Simulation summary

PET-OMat-S (machine-learned potential) gives PtCu5Al2 (space group R-3m) an E_form of -0.27 eV per atom.
PBE gives CrReO6 (space group P4/mmm) (at p = 10 GPa) (remark: doubtful) a distance from chromium to the closest atom in its first coordination shell of 1.823 angstrom and a longest Cr bond length in the first coordination shell of 1.828 angstrom.
PBEsol gives MnFePtNi5 (space group Immm) ([001] axis strained uniaxially by +1%) a lattice constant a of 5.047 angstrom, a length of lattice vector b of 5.047 angstrom, a lattice parameter c of 7.211 angstrom, a volumetric mass density of 10.84 g/cm3, a mean nearest-neighbour distance of 2.523 angstrom and a distance from nickel to the closest atom in its first coordination shell of 2.523 angstrom.
PBEsol predicts that AuIn4 (space group C2/m) has a DOS within ~0.2 eV of E_F of 0.415 states/eV per atom.
PBEsol predicts that ordered Zr0.5Ti0.5N (space group C2/m) (C2/m-type ordering) has an E_form of -1.91 eV per atom.
r²SCAN predicts that Ba3Zr2SnO9 (space group P4/mmm) (at p = 4 GPa) has a V/N of 14.3 Å3/atom.
PBEsol predicts that SnSi4C2Ge3 (space group Cm) ((001) in-plane biaxial strain of -1%) has a V/N of 17.2 Å3/atom.
PBE gives Ga4Al2P3Sb3 (space group P-4m2) (22% unlike-species pairs, P-4m2 ordering) a volumetric mass density of 4.360 g/cm3, a mean nearest-neighbour distance of 2.492 angstrom, a lattice constant a of 4.139 angstrom and a lattice parameter c of 17.59 angstrom.
PBE gives Zr5SiN8 (space group F-43m) a V/N of 12.8 Å3/atom.
PBEsol gives In2GaP3 (space group Imm2) ([010] axis strained uniaxially by -0.8%) a m_e* of 0.07 mₑ.
PBEsol predicts that a sheet of Mo2SSe3 (+1.5% biaxial strain in its plane) (remark: doubtful) has a conduction band minimum below the vacuum level of 3.93 eV.
PW91 predicts that Ba2CoMoO6 (space group P4/mmm) has a DOS within ~0.2 eV of E_F of 0.366 states/eV per atom, a spin polarisation near the Fermi level of -61.75 % and a max. atomic spin moment m_s of 2.386 Bohr magnetons. In the lab, Ba2CoMoO6 (Fm-3m) shows an ordered moment of 2 μB (for Co, 4 K, neutron diffraction).
MACE-MPA-0 (machine-learned potential) predicts that cubic perovskite BaZrO3 (at p = 4 GPa) (remark: without LO-TO splitting) has a highest-frequency Γ mode without LO–TO splitting of 509 cm-1. Experiment gives BaZrO3 (cubic perovskite, Pm-3m) at ambient pressure a highest zone-centre phonon of 516 cm⁻¹ (single crystal, infrared reflectivity with Kramers-Kronig analysis).
HSE06@PBE gives Tl6AsSbO6 (space group Cm) a calculated lowest direct band-gap energy E_dir of 2.005 eV.
PBEsol gives ordered AlP0.5As0.5 (space group F-43m) (fixed Ga2PAs cell) a mean nearest-neighbour distance of 2.386 angstrom and a ⟨d⟩ from the Al site to its 4 NNs of 2.402 angstrom.
MACE-MPA-0 (machine-learned potential) gives HfVS4 (space group P-4m2) (remark: doubtful) a softest optical mode frequency at q = 0 (negative if unstable) of 58.08 cm-1.
GFN1-xTB (tight binding) gives In8P3As5 (space group Amm2) a bulk modulus of 58 GPa.
PBEsol gives ordered Ge0.25Si0.75 (space group R3m) ((0001) in-plane biaxial strain of +1.2%) a strain energy of 3.710 meV atom⁻¹ and a mean in-plane stress (negative in compression) of 2.362 GPa.
PBE gives GeSi2O6 (space group C2) (+3.6% biaxial strain in the (010) plane) a lattice constant a of 9.119 angstrom, a length of lattice vector b of 4.954 angstrom, a lattice parameter c of 5.787 angstrom, a volumetric mass density of 2.856 g/cm3, a mean nearest-neighbour distance of 1.658 angstrom and a distance from silicon to the closest atom in its first coordination shell of 1.639 angstrom.
PBE gives CaNi4C (space group P6/mmm) a lattice constant a of 5.043 angstrom and a lattice parameter c of 6.679 angstrom.
PBE predicts that Ba4FeNiO8 (space group Pc) ((001) in-plane biaxial strain of +1.5%) has a longest Fe bond length in the first coordination shell of 1.806 angstrom and a strain perpendicular to the (001) plane of -1.908 %.
r²SCAN gives SnGeSi2O8 (space group Imm2) (at p = 5 GPa) a hole effective mass (harmonic mean over directions) of 1.319 mₑ.
PBEsol predicts that Ni4Al3Pt (space group Im-3m) has a softest optical mode frequency at q = 0 (negative if unstable) of -82.23 cm-1.
PBEsol gives FeNiB (space group Fmmm) ([001] axis strained uniaxially by +1.5%) a lattice constant a of 4.112 angstrom, a length of lattice vector b of 6.932 angstrom, a lattice parameter c of 7.245 angstrom, a volumetric mass density of 8.063 g/cm3, a mean nearest-neighbour distance of 2.107 angstrom and a distance from iron to the closest atom in its first coordination shell of 2.161 angstrom.
LDA predicts that K2MoCl3Br3 (space group R3m) has a magnetization M of 0.22 Bohr magnetons per atom.
EAM (force field) predicts that L12 AuAg3 (space group Pm-3m) has an energy relative to the R-3m phase of 17.05 meV atom⁻¹.
revPBE gives LaYTa2O8 (space group C2) a calculated band gap of 4.08 eV.
PET-OMAD-S (machine-learned potential) gives ordered SnS0.5Te0.5 (space group R-3m) (fixed Pb2STe cell) a shear modulus (VRH average) of 21.48 GPa, a Hill Young's modulus E_H of 53.93 GPa, a C11 of 62.57 GPa, a C12 of 19.87 GPa, a C13 of 27.73 GPa and a C33 of 54.68 GPa.
LDA gives TaP (space group P-6m2) (-1.2% biaxial strain in the (0001) plane) a V/N of 14.9 Å3/atom.
LAK predicts that YScN2 (space group Cm) (remark: doubtful: it includes the strain energy of another functional's geometry) has an E_form of -1.93 eV per atom.
SevenNet-l3i5 (machine-learned potential) predicts that In2GaAlO6 (space group P-6m2) ([0001] axis strained uniaxially by +1.6%) has a strain energy of 1.818 meV atom⁻¹ and a uniaxial stress (tension positive) of 3.158 GPa.
GLLB-SC predicts that PbZrO3 (space group Pm-3m) (fixed PbTiO3 cell) has a m_e* of 0.30 mₑ.